DFT results

Zn3HgW2O8 in P1, +2.4% uniaxial strain along [001], other dimensions held
functional: LC-ωPBE
calculated band gap: 6.57 eV

trigonal C4NbSi2Ta in P3m1
functional: PBEsol+DMFT
calculated band gap: 0.00 eV

tetragonal Hf2PSiTe2 in P-4m2
functional: rev-vdW-DF2
calculated band gap: 0.00 eV

tetragonal PdGaIn4 intermetallic in P4/mmm
functional: N12
calculated band gap: 0.00 eV

trigonal C4Mo2SiTi in P3m1
functional: optB86b-vdW
calculated band gap: 0.00 eV

orthorhombic Mg2CdZnSe4 (magnesium cadmium zinc selenide) in Pmm2
functional: r2SCAN0
calculated band gap: 3.64 eV

antiperovskite Ca3OSn
functional: r2SCAN+rVV10
remark: doubtful: the gap is so narrow that the bands may be crossed or inverted
calculated band gap: 0.10 eV

orthorhombic SZO in Pnma, ε_biax = +2% in the (001) plane, all other strains zero
functional: DFT-PBEsol
calculated band gap: 3.60 eV

Zr3S2Se4 in P-3m1
functional: HSE06+D3(BJ)
calculated band gap: 0.71 eV

Ni4LiSb in C2/m
functional: DFT (LDA)
calculated band gap: 0.00 eV

cubic CaYRh2 intermetallic in Fm-3m, in the unit cell of CaYPt2
functional: hybrid DFT (HSE06)
calculated band gap: 0.00 eV

monoclinic MgMoSe4 (magnesium molybdenum selenide) in P2/c
functional: DFT (LDA)
calculated band gap: 0.00 eV

Mg2Zn4Se5Te in P3
functional: hybrid DFT (HSE06)
calculated band gap: 2.63 eV

In2SSe2 in R-3m
functional: DFT (r2SCAN)
calculated band gap: 0.65 eV

cubic WRu3 intermetallic in Pm-3m
functional: WC
calculated band gap: 0.00 eV

L21 Co2FeGa, uniaxially strained by -0.75% along [111]
functional: hybrid DFT (HSE06)
calculated band gap: 0.00 eV
lab value: unstrained Co2FeGa (Fm-3m): band gap = 0 eV (metallic, no gap)